Experimentally, unstrained LiI (Fm-3m) has a volume of 27.00 Å³/atom (diffraction). According to LDA, rock salt LiI ((001) in-plane biaxial strain of +1.5%) has a volume of 25 Å³ per atom.
At the PET-OMAD-S (machine-learned potential) level, rhombohedral Ca$_3$Ga$_3$SnGe$_2$H$_3$ [R3] shows a volume of 18 Å³ per atom.
At the PBEsol level, hexagonal MgZnO$_2$ [P$\bar{6}$m2] ((0001) in-plane biaxial strain of +2%) shows a volume of 11 Å³ per atom.
Experimentally, BAsO4 (I-4) has a volume of 11.26 Å³/atom (diffraction). At the PET-OMat-S (machine-learned potential) level, cristobalite-type BAsO$_4$ [I$\bar{4}$] shows a volume of 12 Å³ per atom.
Experiment gives GaCuS2 (I-42d) a volume of 18.75 Å³/atom (diffraction). At the PBEsol level, GaCuS2 [P3m1] shows a volume of 17 Å³ per atom.
In the lab, K2NaScF6 (Fm-3m) shows a volume of 15.20 Å³/atom (diffraction). According to optB88-vdW, elpasolite K$_2$NaScF$_6$ has a volume of 15 Å³ per atom.
Measurements on TlInS2 (R-3m) find a volume of 23.39 Å³/atom (diffraction). At the LDA level, TlInS$_2$-II [R$\bar{3}$m] shows a volume of 23 Å³ per atom.
According to PBEsol, MgTi3B8 [P6/mmm] has a volume of 9 Å³ per atom.